Pt₅CuAl₄ in P4/mmm, tetragonal by LDA -> density of states within about 0.2 eV of the Fermi level 0.282 states/eV per atom
Ta2Ru5 in R-3m by r2SCAN -> density of states within about 0.2 eV of the Fermi level 1.154 states/eV per atom
ordered InAs₀.₄Sb₀.₆ in Immm, orthorhombic, constrained to the In₅P₂Sb₃ lattice by r2SCAN -> density of states within about 0.2 eV of the Fermi level 0.540 states/eV per atom
RuNiCoGa in F-43m by LDA -> density of states within about 0.2 eV of the Fermi level 1.114 states/eV per atom, mean Fermi velocity 1.933 10⁵ m/s, spin polarisation near the Fermi level 19.36 %, largest spin moment on one atom 0.941 μB
CdZr₃O in Cmcm, orthorhombic by r2SCAN+D3(BJ)-ATM -> density of states within about 0.2 eV of the Fermi level 0.561 states/eV per atom
InB₃N₃P in Amm2, orthorhombic by vdW-DF3-opt2 -> density of states within about 0.2 eV of the Fermi level 0.324 states/eV per atom
η-AuSn₄ in Ccce, orthorhombic, +3.6% [100] uniaxial strain by revTPSS -> density of states within about 0.2 eV of the Fermi level 0.482 states/eV per atom
AuAsSe in P2₁/m, monoclinic, 3 GPa by LDA (remark: doubtful) -> density of states within about 0.2 eV of the Fermi level 0.364 states/eV per atom
TaAuGa₂ in P4/mmm, tetragonal by PBEsol -> density of states within about 0.2 eV of the Fermi level 0.359 states/eV per atom, mean Fermi velocity 5.054 10⁵ m/s, shear modulus (Hill average) 48.75 GPa, Young's modulus (Hill average) 133.1 GPa, elastic constant C11 209.3 GPa, elastic constant C12 165.1 GPa
Cd₅Li₄ in I4/mmm, tetragonal, constrained to the Au₅Li₄ lattice by PBEsol (remark: doubtful) -> density of states within about 0.2 eV of the Fermi level 0.285 states/eV per atom
Ni3Sn4 in C2/m, -2.4% uniaxial strain along [100] by HSE06 (remark: doubtful: the average over energy may be far from the value at the Fermi level itself, and can even change the other way) -> density of states within about 0.2 eV of the Fermi level 0.314 states/eV per atom
Ag₂Al in Pmmn, orthorhombic, biaxial ε_∥ = -0.5%, (001) plane by HSE06 -> density of states within about 0.2 eV of the Fermi level 0.286 states/eV per atom
IrRh6In in P4/mmm by r2SCAN+SOC -> density of states within about 0.2 eV of the Fermi level 0.866 states/eV per atom
Ti₂TaMoRh₂ in P4mm, tetragonal, constrained to the Ti₂TaMoCu₂ lattice by BLYP -> density of states within about 0.2 eV of the Fermi level 1.006 states/eV per atom
HgTiPt₆ in P4/mmm, tetragonal by vdW-DF-cx -> density of states within about 0.2 eV of the Fermi level 0.763 states/eV per atom
BaAgIn₆ in P4/mmm, tetragonal by optB88-vdW -> density of states within about 0.2 eV of the Fermi level 0.287 states/eV per atom
scandium phosphide in P6̄m2, hexagonal by HSE06 -> density of states within about 0.2 eV of the Fermi level 0.052 states/eV per atom
Zr₅Cu₃ in P4/mmm, tetragonal by AM05 -> density of states within about 0.2 eV of the Fermi level 0.814 states/eV per atom
MgSn2As2 in R-3m by PBEsol+SOC -> density of states within about 0.2 eV of the Fermi level 0.271 states/eV per atom
Co₃Pd₂Fe₃ in P3m1, trigonal by PBEsol -> density of states within about 0.2 eV of the Fermi level 1.248 states/eV per atom, spin polarisation near the Fermi level -68.07 %, largest spin moment on one atom 2.609 μB, magnetocrystalline anisotropy (positive for an easy axis) -0.179 meV/atom, magnetocrystalline anisotropy per volume (positive for an easy axis) -2.392 MJ/m³, orbital moment of the most magnetic element 0.072 μB
TiSnSSe3 in Cm, +2% biaxial strain in the (100) plane, other dimensions held by r2SCAN+D3(BJ) -> density of states within about 0.2 eV of the Fermi level 0.234 states/eV per atom, energy relative to the unstrained cell 6.529 meV/atom, mean in-plane stress, positive in tension 2.248 GPa
full-Heusler Co₂FeAl, biaxial ε_∥ = +2.4%, (110) plane by PBEsol -> density of states within about 0.2 eV of the Fermi level 0.278 states/eV per atom, mean Fermi velocity 6.033 10⁵ m/s, spin polarisation near the Fermi level 55.71 %, largest spin moment on one atom 2.721 μB, magnetocrystalline anisotropy (positive for an easy axis) -0.018 meV/atom, magnetocrystalline anisotropy per volume (positive for an easy axis) -0.256 MJ/m³ [observed: CoFe0.5Al0.5 (Pm-3m): ordered moment = 2.68 μB (film, 10 nm, for Fe, 300 K, XMCD sum rules)]
Sn₃VN in C2/m, monoclinic by PBEsol (remark: doubtful: the cells may differ in a second way, such as a distortion that only some of them made, so their differences needn't come from the stated change) -> density of states within about 0.2 eV of the Fermi level 0.558 states/eV per atom
Al₅N₃PAs in Imm2, orthorhombic, biaxial ε_∥ = -1%, (010) plane by OFR2 -> density of states within about 0.2 eV of the Fermi level 0.027 states/eV per atom
Pt3PdIn2 in P4/mmm by PBEsol -> density of states within about 0.2 eV of the Fermi level 0.536 states/eV per atom
Lu₂CuO₄ in I4/mmm, tetragonal by r2SCAN-L -> density of states within about 0.2 eV of the Fermi level 0.098 states/eV per atom
YRu2AsP in I4mm by LDA+U+SOC -> density of states within about 0.2 eV of the Fermi level 0.395 states/eV per atom
ZrCu6Al in P4/mmm, on the lattice of ZrPt6Al by HSE06 -> density of states within about 0.2 eV of the Fermi level 0.400 states/eV per atom
Cu₈Sn in I4/mmm, tetragonal by optB88-vdW -> density of states within about 0.2 eV of the Fermi level 0.285 states/eV per atom
TiMoReS6 in P3m1 by PBEsol+SOC -> density of states within about 0.2 eV of the Fermi level 0.472 states/eV per atom, largest spin moment on one atom 0.186 μB, largest orbital moment on one atom, in size 0.088 μB
Mg₂InN in R3̄m, rhombohedral by BEEF-vdW -> density of states within about 0.2 eV of the Fermi level 0.235 states/eV per atom, mean Fermi velocity 6.504 10⁵ m/s
Zr4HfSiN2 in P-6m2, -1.2% biaxial strain in the (0001) plane by mBEEF -> density of states within about 0.2 eV of the Fermi level 0.555 states/eV per atom